Calculated properties

formula, space group, functional, cell volume per atom [Å³ per atom], observed
triclinic ScTi8Cl18, "P1, no. 1", r2SCAN+U+rVV10, 22.8, -
tetragonal Sr2MnMoO6, "I4/mmm, no. 139", DFT-r2SCAN, 12.5, Sr2MnMoO6 (P21/c): volume = 12.81 Å³/atom (diffraction)